LaGaAsBi [No. 20] (at 0.5 GPa) was studied in DFT-r2SCAN, where its lattice constant a equals 4.296 Å, its lattice constant b equals 22.87 Å, its lattice constant c equals 4.319 Å, its density equals 7.711 g/cm³, its mean distance to the nearest neighbour equals 2.870 Å and its shortest distance from La to its first shell of neighbours equals 3.214 Å.
Within DFT-PBEsol, wolframite InTaO₄ [No. 13] is found to have a lattice constant a of 4.841 Å, a lattice constant b of 5.808 Å, a lattice constant c of 5.169 Å, a density of 8.223 g/cm³, a mean distance to the nearest neighbour of 1.967 Å and a β of the conventional cell of 91.27 °. As measured, it has a = 4.826, b = 5.775, c = 5.155 Å (wolframite, powder XRD, on the paper's own axes).
Co₂Pt [No. 8] was studied in DFT-PBEsol, where its lattice constant a equals 9.453 Å, its lattice constant b equals 2.627 Å, its lattice constant c equals 6.115 Å, its density equals 14.12 g/cm³, its mean distance to the nearest neighbour equals 2.521 Å and its β of the conventional cell equals 104.3 °.
CrGeAl2 [I4/mmm] (at 5 GPa) was studied in DFT-PBEsol, where its lattice constant a equals 3.695 Å, its lattice constant c equals 8.017 Å, its density equals 5.419 g/cm³, its mean distance to the nearest neighbour equals 2.613 Å, its shortest distance from Al to its first shell of neighbours equals 2.613 Å and its longest distance from Al to its first shell of neighbours equals 2.726 Å.
Ag₂Tl [No. 63] was studied in DFT-r2SCAN (remark: doubtful: two programs disagree under PBEsol), where its lattice constant a equals 9.641 Å.
Within DFT-r2SCAN, Ag₂Cu₂AlInGa₂Se₄Te₄ [No. 5] is found to have a lattice constant a of 8.560 Å, a lattice constant b of 11.83 Å, a lattice constant c of 8.470 Å, a density of 5.616 g/cm³, a mean distance to the nearest neighbour of 2.519 Å and a β of the conventional cell of 90.66 °.
Ru3RhCo6 [P3m1] (+3% uniaxial strain along [1-100]) was studied in DFT-PBEsol, where its lattice constant a equals 2.645 Å, its lattice constant c equals 19.98 Å, its density equals 10.63 g/cm³, its mean distance to the nearest neighbour equals 2.469 Å, its shortest distance from Rh to its first shell of neighbours equals 2.563 Å and its longest distance from Rh to its first shell of neighbours equals 2.659 Å.
Within DFT-HSE06, 4H-ZnS [No. 186] is found to have a lattice constant a of 3.834 Å, a lattice constant c of 12.54 Å, a density of 4.053 g/cm³, a mean distance to the nearest neighbour of 2.349 Å, a shortest distance from Zn to its first shell of neighbours of 2.348 Å and a longest distance from Zn to its first shell of neighbours of 2.353 Å. When it is measured, a = 3.82, c = 12.48 Å (4H). When ZnS (phase not stated) is measured, the density is 4.04 g/cm³.